VN (P63/mmc) by r2SCAN -> formation enthalpy -1.25 eV per atom [measured: VN (Fm-3m): formation enthalpy -217.2 kJ/mol (298 K)]
SrTiO3 (P4mm) by PBEsol -> computed band-gap energy 1.86 eV [measured: SrTiO3 (perovskite): band gap 3.2 eV (approximate value)]
CoCuGa2 (Pmn21) by PBE -> average volume per atom 13.3 Å^3/atom
In2Al2N3Sb (No. 156), at 2 GPa by LDA -> D(E) averaged from about 0.2 eV below to about 0.2 eV above EF 0.149 states/eV per atom
AlGaP2S8 (No. 5) by PBEsol -> theoretical density 2.645 g/cm³, average nearest-neighbor distance 2.088 Å, cell length a 8.129 Å, b-axis length 8.070 Å, c 7.945 Å, conventional unit-cell parameter β 90.11 degrees
ordered Ge0.375Si0.625 (No. 38) by GFN1-xTB (tight binding) -> computed Eg (direct) 0.324 eV
Ga4Al2P3Sb3 (P-4m2), P-4m2 order with 22% unlike pairs by MACE-MPA-0+D3(BJ) (machine-learned potential) -> formation enthalpy -0.23 eV per atom
Zn3Ga (No. 71), +2% biaxial strain in the (001) plane, other dimensions held by PBE -> average nearest-neighbor distance 2.662 Å, min. Ga–1NN distance 2.662 Å, longest Ga bond length in the first coordination shell 2.967 Å
wurtzite zinc oxide, +3% uniaxial strain along [0001] by rigid-ion Morse (force field) -> energy relative to the unstrained structure 3.531 meV/atom, σ (uniaxial, tension positive) 3.501 GPa
zirconium ditelluride (No. 164), +1% biaxial strain in the (0001) plane by PBE+D3(BJ) -> D(E) averaged from about 0.2 eV below to about 0.2 eV above EF 0.322 states/eV per atom, mean magnitude of the group velocity on the Fermi surface 5.142 10⁵ m/s, energy relative to the unstrained structure 1.253 meV/atom, ⟨σ∥⟩ (tension positive) 0.844 GPa
cubic strontium zirconate (No. 221) by WC -> conduction-band effective mass 0.48 m0
CaGa2As2 (No. 166), -1% uniaxial strain along [11-20] by PET-OMAD-S (machine-learned potential) -> minimum optical phonon frequency ω_min at the Γ point (imaginary modes negative) 71.75 cm⁻¹
Ge2BiAsTe5 (No. 156), P3m1 order with 40% unlike pairs by LAK (remark: doubtful: it includes the strain energy of another functional's geometry) -> relative energy vs. the P3m1 ordering with 20% heteroatomic pairs -1.521 meV/atom
FeNiB2 (Amm2) by PET-OMat-S (machine-learned potential) -> average volume per atom 7.9 Å^3/atom
Cr3Fe3GaBi (No. 6) by PET-OMat-S (machine-learned potential) -> formation enthalpy 0.33 eV per atom
InBPSb (R3m) by PBE (remark: without LO-TO splitting) -> maximum zone-center phonon frequency (no LO-TO splitting) 663 cm⁻¹
W3MoGeSi7 (No. 6), -3% biaxial strain in the (010) plane by r2SCAN -> average volume per atom 12.9 Å^3/atom
Li6Hf2O7 (C2/c), -1.2% uniaxial strain along [100] by SevenNet-0+D3(BJ) (machine-learned potential) -> energy relative to the unstrained structure 0.843 meV/atom, σ (uniaxial, tension positive) -2.216 GPa
Hf3SiGe2O12 (No. 3) by MACE-MPA-0 (machine-learned potential) -> formation enthalpy -2.81 eV per atom
thorium titanate (No. 15) by r2SCAN -> formation enthalpy -3.62 eV per atom [measured: ThTi2O6 (C2/m): formation enthalpy -3097 kJ/mol (298 K, oxide melt drop solution calorimetry)]
CaMgTe2Se8 (No. 82), at 4 GPa by PBEsol -> volume change -6.348 %
GaAlO3 (Cm), +3% uniaxial strain along [001] by PBEsol -> average volume per atom 10.1 Å^3/atom
Ni2AlAs (Pmc21), -3% biaxial strain in the (010) plane by PET-OMat-S (machine-learned potential) -> average volume per atom 13.3 Å^3/atom
NaCl-type thulium antimonide by r2SCAN (remark: doubtful) -> D(E) averaged from about 0.2 eV below to about 0.2 eV above EF 2.573 states/eV per atom, mean magnitude of the group velocity on the Fermi surface 1.293 10⁵ m/s
Pb2NbSnSe6 (No. 123) by MACE-MPA-0 (machine-learned potential) -> minimum optical phonon frequency ω_min at the Γ point (imaginary modes negative) -110.2 cm⁻¹
wurtzite AlN (P63mc), -1% biaxial strain in the (0001) plane by MACE-MPA-0 (machine-learned potential) -> average volume per atom 10.5 Å^3/atom [measured: unstrained AlN (P63mc): volume 10.43 Å³/atom (diffraction)]
ordered Ge0.9Si0.1 (No. 119), +0.75% shear strain between [100] and [001] by PET-OMAD-S (machine-learned potential) (remark: without LO-TO splitting) -> maximum zone-center phonon frequency (no LO-TO splitting) 380 cm⁻¹
PdCoSi (No. 189) by vdW-DF (remark: doubtful: it includes the strain energy of another functional's geometry) -> formation enthalpy -0.22 eV per atom
GaBPSb (No. 25) by PET-OMAD-S (machine-learned potential) (remark: doubtful: it relaxed to a cell whose proportions differ from the given one's by over 8%) -> average volume per atom 18.7 Å^3/atom
Cu2Ti3TeP6O24 (No. 146), +3% biaxial strain in the (0001) plane, other dimensions held by PET-MAD-S 1.6+D3(BJ) (machine-learned potential) -> energy relative to the unstrained structure 17.75 meV/atom, ⟨σ∥⟩ (tension positive) 7.293 GPa
CdMnSeTe (No. 160), +2% uniaxial strain along [0001], other dimensions held by LDA (remark: not the ground state) -> conduction-band effective mass 0.69 m0
Ti3AlGe2 (No. 194) by PET-MAD-S 1.6 (machine-learned potential) -> formation enthalpy -0.32 eV per atom